First-principles data

hcp technetium, uniaxial ε_[1-100] = +2.4%, ε⊥ = 0 / vdW-DF-cx (remark: doubtful) / strain energy 11.61 meV per atom
orthorhombic Pb2SnSSe2 (#71) / PBE (remark: doubtful: the gap is so narrow that the bands may be crossed or inverted) / calculated minimum direct band gap 0.079 eV
WMoS2Se2 (Pm), +1.5% biaxial strain in the (001) plane / HSE06@PBE / calculated minimum direct band gap 1.888 eV [experimental value: WMoS2Se2 (alloy, P63/mmc): optical gap = 1.74 eV (nanostructure, UV-Vis absorbance)]
orthorhombic TaHfWC3 (#44) / MACE-MPA-0 (machine-learned potential) (remark: without LO-TO splitting) / top zone-centre optical mode 628 cm-1
PbCO3 (R3m) / HSE06 / calculated minimum direct band gap 5.044 eV [experimental value: PbCO3 (Pnma): band gap = 4.4 eV]
trigonal Ti6CN5 (#164) / WC / formation energy per atom -2.02 eV per atom
hexagonal Ti4ZnSiC2 (#187) / PET-OMat-S (machine-learned potential) / lowest optical phonon frequency at Γ (imaginary shown as negative) 90.25 cm-1
tetragonal SbGaAs2 (#115) / PBE / atomic volume 29.0 Å³/atom
hexagonal gallium mononitride (GaN) (#187) / r²SCAN+D4 / calculated bandgap 0.00 eV [experimental value: GaN (P63mc): band gap = 3.42 eV (direct)]
tetragonal Zr2PtZn (#99) / LAK (remark: doubtful: it includes the strain energy of another functional's geometry) / formation energy per atom -0.61 eV per atom
AlInB2Sb4 (P-4m2), +2% biaxial strain in the (110) plane / revPBE / electronic density of states near the Fermi level (within about 0.4 eV) 0.123 states/eV per atom
monoclinic Ga3P2N (#9), -2.4% uniaxial deformation along [010] / PBE / longest P–X distance (X = first-shell neighbor) 2.411 Å / mean lateral strain ε_lat 0.576 %
Sr2Ca2As2O (Cmm2), +2% biaxial strain in the (100) plane, other dimensions held / PBE0@PBE / calculated bandgap 2.75 eV
triclinic Ge4SSeTe2 (#1) / MACE-MPA-0 (machine-learned potential) (remark: doubtful: it includes the strain energy of another functional's geometry) / formation energy per atom -0.13 eV per atom
monoclinic Hf3Si3N8 (#6) / PBEsol / atomic volume 13.0 Å³/atom
monoclinic Sc5GaN6 (#12) / PET-MAD-S 1.6+D3(BJ) (machine-learned potential) / formation energy per atom -1.95 eV per atom
TiTaSi4 (Amm2) / PBEsol / longest Si–X distance (X = first-shell neighbor) 2.772 Å
In6N3P2As (P3m1) / r2SCAN / ρ_calc 5.797 g/cc / avg. NN distance rNN 2.297 Å / unit cell dimension a 3.865 Å / unit-cell parameter c 19.21 Å / average distance from the In site to the atoms in its nearest-neighbour shell 2.333 Å
chalcopyrite copper aluminium disulphide (#122) / LDA / calculated minimum direct band gap 1.858 eV [experimental value: band gap = 3.49 eV (chalcopyrite, direct)]
rhombohedral Li4AsCl (#166) / PBE / atomic volume 19.8 Å³/atom
chalcopyrite zinc silicon diarsenide / PBE+D3(BJ) / calculated bandgap 1.13 eV [experimental value: band gap = 1.7 eV (chalcopyrite, 300 K, direct)]
orthorhombic ZrTiGe2S8 (#71) / SCAN / electronic density of states near the Fermi level (within about 0.4 eV) 0.168 states/eV per atom
trigonal Hf2Si4C3Ge3 (#156) / rSCAN / electronic density of states near the Fermi level (within about 0.4 eV) 0.263 states/eV per atom
Cu2ZnSnS3Se (P1), +1.2% uniaxial strain along [010] / r2SCAN / atomic volume 20.7 Å³/atom
TiSnS4, sheet, -1.5% biaxial strain in its plane / MACE-MPA-0 (machine-learned potential) / lowest optical phonon frequency at Γ (imaginary shown as negative) -105.4 cm-1
monoclinic TaZr4Ti3Si8 (#6) / rSCAN / electronic density of states near the Fermi level (within about 0.4 eV) 0.353 states/eV per atom
monoclinic B6N5P (#8) / r²SCAN+D3(BJ) / calculated bandgap 0.00 eV
rhombohedral KLi6BiO6 (#166), uniaxial ε_[1-100] = +1.5%, ε⊥ = 0 / PBE (remark: without LO-TO splitting) / top zone-centre optical mode 542 cm-1
stannite CuZn2GaS4, -1.5% uniaxial deformation along [001] / r²SCANh / calculated minimum direct band gap 2.549 eV
cubic CuRh2O4 (#227) / r2SCAN / total magnetic moment per atom 0.15 μB/atom
h-BN (P63/mmc), +3% biaxial strain in the (0001) plane / vdW-DF (remark: doubtful) / harmonic mean of the directional hole effective masses 1.006 m_e
rhombohedral LaYAl2O6 (#155), +1.2% uniaxial deformation along [0001] / PBEsol / conduction-band effective mass 1.28 m_e